DFT results

We ran M06-SX on Sn$_3$Zn$_3$Se$_5$Te [P3m1] and found that its calculated energy band gap is 0.00 eV.
We ran PET-OMat-S (machine-learned potential) on InAl2Ga2Sb5 [Cm] (Cm order) and found that its ΔE$_f$ is -0.13 eV atom⁻¹.
When PNO$_2$F$_6$ [C2/m] (at p = 2 GPa) is calculated with rev-vdW-DF2 (remark: doubtful), the hole effective mass (harmonic mean over directions) is 7.177 m0.
When C$_6$H$_3$F$_3$ [C2/c] (at p = 3 GPa) is calculated with PET-MAD-S 1.6+D3(BJ) (machine-learned potential), the volume per atom is 9.1 Å3/atom. When C6H3F3 (C2/c) at ambient pressure is measured, the volume is 11.65 Å³/atom (233 K, diffraction).
We ran GGA-PBEsol on CuGaSeTe [R3m] and found that its ΔE$_f$ is -0.27 eV atom⁻¹.
When WMn$_2$Al [P4/mmm] is calculated with GGA-PBEsol, the density of states within about 0.2 eV of the Fermi energy is 1.003 states/eV per atom, the average Fermi velocity is 2.003 10⁵ m/s, the maximum atom-resolved spin moment is 0.419 μ_B and the orbital moment m$_{orb}$ of the most strongly magnetic element is 0.031 μ_B.
We ran r²SCAN+SOC on ScTi3Bi2P2 [P3m1] (P3m1 order with 26% unlike pairs) and found that its volume per atom is 19.6 Å3/atom.
When Cu6TiWSe8 [F-43m] is calculated with PET-OMAD-S (machine-learned potential) (remark: without LO-TO splitting), the highest optical phonon frequency at Γ is 304 cm⁻¹.
We ran MACE-MPA-0 (machine-learned potential) on LiMgPtAs [F-43m] and found that its minimum optical phonon frequency ω$_{min}$ at the Γ point (imaginary modes negative) is 92.31 cm⁻¹.
When Ag$_2$CuSiSe$_4$ [I-42m] is calculated with vdW-DF-cx, the ΔE$_f$ is -0.15 eV atom⁻¹.
We ran PET-OMat-S (machine-learned potential) on Sr$_4$Se$_3$ [R-3m] and found that its volume per atom is 35.3 Å3/atom.
We ran HSE on Hg$_2$Ga$_2$S$_3$Te [Pm] (remark: doubtful: it includes the strain energy of another functional's geometry) and found that its ΔE$_f$ is -0.28 eV atom⁻¹.
We ran GGA-PBEsol on BaLaNiSbO$_6$ [Cm] (at p = 4 GPa) (remark: doubtful) and found that its effective mass of electrons is 1.64 m0.
We ran HSE on Mg$_4$MnSe$_4$Te [I-4] and found that its calculated energy band gap is 3.04 eV.
When C$_{29}$H$_{23}$OP [Cc] (at p = 1 GPa) is calculated with rVV10, the calculated lowest direct bandgap is 3.391 eV.
We ran GGA-PBEsol on CsNa$_2$Bi [Pmmn] and found that its minimum optical phonon frequency ω$_{min}$ at the Γ point (imaginary modes negative) is 38.54 cm⁻¹.
We ran r²SCAN on Ru$_4$CoIr$_7$ [C2] (uniaxial strain ∥ [010]: -2.4%) and found that its unit cell dimension a is 8.916 Å, its length of lattice vector b is 7.863 Å, its cell length c is 4.681 Å, its volumetric mass density is 18.57 g/cm3, its average distance from each atom to its closest neighbor is 2.602 Å and its shortest Ru nearest-neighbour distance is 2.594 Å.
When Au15AgSn4 [P4/mmm] is calculated with GGA-PBEsol, the ΔE$_f$ is -0.03 eV atom⁻¹.
We ran TASK on FeCo$_2$B [Pnma] (remark: doubtful: the run may have ended in a false, metastable or unconverged electronic or spin state) and found that its magnetic moment per atom is 1.41 μ_B/atom.
We ran PET-OMat-S (machine-learned potential) on CaVMnP$_2$ [I-4m2] and found that its shear modulus (VRH average) is 29.34 GPa, its E$_{VRH}$ is 74.56 GPa, its c$_{11}$ is 95.87 GPa, its c$_{12}$ is 45.03 GPa, its c$_{13}$ is 45.21 GPa and its c$_{33}$ is 52.90 GPa.
We ran RPA@r²SCAN on SrIr$_3$Ga$_2$ [P6/mmm] and found that its ΔE$_f$ is -0.50 eV atom⁻¹.
We ran r²SCAN on Cd$_4$SnO$_5$ [I4] and found that its ΔE$_f$ is -1.21 eV atom⁻¹.
We ran GW (G₀W₀@PBEsol) on CuAu-ordered InGaP2 [P-4m2] (-1.2% biaxial strain in the (001) plane) and found that its calculated lowest direct bandgap is 1.656 eV. Experimentally, unstrained Ga0.5In0.5P (alloy, F-43m) has a band gap of 1.9 eV (298 K, direct, random alloy (disordered Ga/In)).
When FeIn$_3$ [P4$_2$/mnm] is calculated with r²SCAN, the volume per atom is 20.9 Å3/atom.